Simulation summary

Q: What does r2SCAN+rVV10 give for hexagonal YbCsS2 (space group P63/mmc, No. 194) (evaluated at temperature T = 600 K)?
A: The lattice thermal conductivity is 2.2 W/mK, the monoisotopic lattice thermal conductivity is 2.2 W/mK, the lattice thermal conductivity at a crystallite size of 100 nm is 1.8 W/mK, the phonon thermal diffusivity is 1.5 mm²/s, the constant-volume heat capacity is 1.47 MJ/(m³ K) and the heat-capacity-weighted relative anharmonic linewidth (% of phonon frequency) is 2.3.

Task: estimate the r2SCAN result for monoclinic scandium niobate (space group C2/m, No. 12).
Answer: dω/dP of the highest-frequency phonon 5.1 cm-1/GPa, Grüneisen parameter of the highest-frequency mode 0.98, minimum phonon Gruneisen parameter with a low-frequency cutoff of 50 cm-1 -2.16 and volumetric elastic modulus 166 GPa

Q: What does r2SCAN give for pyrite-type platinum pernitride?
A: The one-dimensional r.m.s. amplitude of vibration of platinum atoms at 298 K is 0.037 Å and the one-dimensional r.m.s. amplitude of vibration of nitrogen atoms at 298 K is 0.050 Å.

Q: What does r2SCAN give for hexagonal AlFeSm3S7 (space group P63, No. 173)?
A: The mean on-site interatomic force constant (IFC) for Sm is 118 N/m, the mean on-site interatomic force constant (IFC) for Fe is 67 N/m, the mean on-site interatomic force constant (IFC) for Al is 219 N/m and the mean on-site interatomic force constant (IFC) for S is 122 N/m.

Q: What does r2SCAN give for tetragonal Zn2GeSiN4 (space group I-4, No. 82) (evaluated at temperature T = 300 K)?
A: The lattice thermal conductivity is 53 W/mK, the monoisotopic lattice thermal conductivity is 58 W/mK, the lattice thermal conductivity at a crystallite size of 100 nm is 14 W/mK, the phonon thermal diffusivity is 21 mm²/s, the constant-volume heat capacity is 2.57 MJ/(m³ K) and the heat-capacity-weighted relative anharmonic linewidth (% of phonon frequency) is 0.57.

Q: What does r2SCAN and r2SCAN+rVV10 give for BaLaCuTe3 (space group Cmcm)?
A: The low-frequency dielectric constant is 15.

Q: What does r2SCAN give for monoclinic sodium hydrogen selenate (space group P21/c, No. 14)?
A: The high-frequency dielectric constant is 2.39, the ionic part of the relative permittivity is 2.41, the index of refraction (n) is 1.55, the Δn is 0.039, the R (below Eg) is 0.046 and the αel is 6.85 Å³ per formula unit.

Q: What does r2SCAN give for keatite (SiO2) (space group P43212)?
A: The volume is 14 A^3/atom.
In experiments on SiO2 (P43212), the volume is 13.34 Å³/atom (diffraction).

Task: estimate the r2SCAN + spin-orbit coupling result for electron carriers in orthorhombic Ag5PO4F2 (space group Amm2, No. 38) (remark: The undoped crystal's own electrons and holes change the coefficient by 10 μV/K or more up to 10¹⁹ per cm³ at 600 K and up to 10¹⁹ at 900 K, and the second set's often at heavier doping and lower temperature too. Those values hang on the gap, and on giving electrons and holes the same relaxation time. r2SCAN usually makes a gap too narrow. HSE06 gives these bands a gap of 1.47 eV).
Answer: thermopower S with 1e+18 carriers/cm³ at 300 K -393 uV/K, thermopower S with 1e+19 carriers/cm³ at 300 K -204 uV/K and thermopower S with 1e+20 carriers/cm³ at 300 K -64 uV/K

Q: What does HSE06 + spin-orbit coupling give for holes in CsNaTe (space group P4/nmm)?
A: The thermopower S with 1e+18 carriers/cm³ at 600 K is 588 uV/K, the thermopower S with 1e+19 carriers/cm³ at 600 K is 391 uV/K, the thermopower S with 1e+20 carriers/cm³ at 600 K is 205 uV/K and the thermopower S with 1e+21 carriers/cm³ at 600 K is 99 uV/K.

Task: estimate the r2SCAN+U result for HoCu3Fe4O12 (space group Im-3) (remark: 4f levels left out).
Answer: E_hull 28 meV per atom, mass density 6.43 g cm⁻³ and total magnetic moment without the 4f contribution 0.00 μB per formula unit

Q: What does r2SCAN+rVV10 give for rhombohedral TaBa3NaS6 (space group R-3c, No. 167)?
A: The high-frequency edge of the phonon DOS is 374 1/cm, the ⟨ωph⟩ is 167 1/cm, the Debye temperature from the mean lattice vibrational frequency is 321 K, the widest gap in the phonon density of states is 40 1/cm, the zero-point energy is 31.1 meV per atom and the specific heat at constant volume at 298 K is 0.318 J/(g K).